DFT results

| Crystal | Space group | Case | Functional | Remark | Result | expt. |
|---|---|---|---|---|---|---|
| enargite-type copper selenophosphate | - | Ir replacing Cu (Ir_Cu) (site 1 of 2), site fraction 1/12 | HSE06 | - | theoretical largest energy gap near the Fermi level 0.637 eV; theoretical E_LUMO − E_HOMO 0.637 eV | undoped Cu3PSe4 (Pmn21): band gap = 1.35 eV (optical band gap) |
| Ga2TeS | Cm | neutral antisite Ga on the S sublattice (Ga_S) (site 3 of 3), 36-atom host supercell, chemical potentials taken from the elemental phases | SevenNet-l3i5+D3(BJ) (machine-learned potential) | - | defect formation energy 2.08 eV | - |
| Au2Cu2SnBi | I4mm | - | HSE12s | - | density of states within about 0.4 eV of the Fermi energy 0.295 states/eV per atom | - |
| Mg3YScCo2 intermetallic | C2/m | - | optB88-vdW | - | density of states within about 0.4 eV of the Fermi energy 0.834 states/eV per atom | - |
| Pd2AuBi intermetallic | Fm-3m | Pb replacing Bi (Pb_Bi), site fraction 1/8 | r2SCAN | - | a-axis length 6.628 Å; ⟨dNN⟩ (dopant site, 8-fold coordination) 2.870 Å; lattice volume change on a per-atom basis -0.142 % | - |
| SnGe2Si2 | P-1 | Al replacing Sn (Al_Sn), site fraction 1/6 | HSE06 | doubtful: it includes the strain energy of another functional's geometry | substitution energy E_sub 0.36 eV | - |
| GaIn7P6Sb2 | Cm | Al replacing In (Al_In) (site 4 of 5), site fraction 1/14 | HSE06 | doubtful: it includes the strain energy of another functional's geometry | substitution energy E_sub -0.54 eV | - |
| HfMoN2 (hafnium molybdenum nitride) | P-6m2 | (11-20)-oriented surface, film thickness 5.9 Å | r2SCAN | - | average nearest-neighbor distance 2.089 Å; slab thickness d between the centres of the outermost atoms 4.557 Å; minimum distance between any two atoms 2.013 Å | - |
| PrBa2SbO6 | R-3 | neutral antisite Ba on the Pr sublattice (Ba_Pr), simulation box of 40 atoms | PBEsol | - | total spin magnetic moment of the cell 5 μB; maximum atom-resolved spin moment 1.579 μB | - |
| Ir2Co4Pt intermetallic | Imm2 | - | LDA | - | density of states within about 0.2 eV of the Fermi energy 1.371 states/eV per atom; spin polarisation near the Fermi level -9.85 %; maximum atom-resolved spin moment 1.444 μB | - |
| CaAl2O4 (monocalcium aluminate) | P21/m | Ge replacing O (Ge_O) (site 2 of 4), site fraction 1/32 | r2SCAN | - | theoretical largest energy gap near the Fermi level 1.739 eV; theoretical E_LUMO − E_HOMO 1.739 eV | - |
| Hg4CdS2Se3(100) surface | I-4m2 | film thickness 6.4 Å | r2SCAN | - | conduction band minimum below the vacuum level 4.54 eV | - |
| NbV2C2 (niobium vanadium carbide) | R-3m | neutral vanadium vacancy (Vac_V), 35-atom host supercell, chemical potentials taken from the elemental phases | WC | doubtful: it includes the strain energy of another functional's geometry | defect formation energy 4.23 eV | - |
| K2CeAg2S4 (potassium cerium silver sulfide) | C2/m | - | r2SCAN | - | ΔHf -1.31 eV/atom | - |
| SrAgBi | R-3m | (11-20) surface, 7.5 Å film | PBEsol | - | average nearest-neighbor distance 3.030 Å; slab thickness d between the centres of the outermost atoms 5.702 Å; minimum distance between any two atoms 2.841 Å | - |
| TiW3N4 | Imm2 | - | HSE12s | - | theoretical E_gap 0.00 eV | - |